* Ga2Se5 in C2: r2SCANh cell volume per atom 27.0 A^3/atom
* CsIO3 in Pmn21, temperature: 300: DFT (r2SCAN) c-axis phonon thermal conductivity κph at T = 300 K (Boltzmann transport equation, r²SCAN meta-GGA) 0.84 W/m-K
* SnInCa in P63mc: DFT (r2SCAN) crystallographic density Dx 5.10 g cm⁻³, formation energy with respect to competing phases 77 meV atom⁻¹, cohesive energy 3.08 eV atom⁻¹, density of states at the Fermi level 0.21 per eV per atom
* pyrite-type CuS2: DFT (r2SCAN) shear modulus 37 GPa, Young's modulus 98 GPa
* BeNi4W4B3 in Pm: DFT (r2SCAN) ΔHf -0.33 eV atom⁻¹
* Ir2B in P42/mnm, (100) surface plane: DFT (r2SCAN) (remark: perhaps lowered by a distortion) surface energy γ 1.32 J m⁻²
* Mg2AcSi2 in P4/mmm: DFT (r2SCAN) magnetization M 0.00 μB/atom
* Al7ScN8 in P3m1: DFT (r2SCAN) dh 1.6 pC/N, lowest principal piezoelectric d coefficient (E ∥ polar axis) -3.0 pC/N, largest shear piezoelectric strain constant 8.9 pC/N, largest squared coupling factor of the thickness-shear mode 9.4 %
* Ti3O4 in Cmc21: r2SCAN+U K0 185 GPa
* ReCr3B8 in Pm: DFT (r2SCAN) shear modulus 244 GPa, Young's modulus 581 GPa
* Sc5SiS4 in I4/m, spin-orbit: if heavy: phonons alone in r2SCAN, at 300 K phonon-limited electrical resistivity at 300 K (r2SCAN, including any spin-orbit correction) 22.01 μΩ·cm, electron MFP at 300 K (r²SCAN, incl. SOC correction if any) 6.5 nm
* AlN in I-43d: DFT (r2SCAN) cell volume per atom 10.2 A^3/atom; vs experiment: AlN (P63mc): volume 10.43 Å³/atom (diffraction)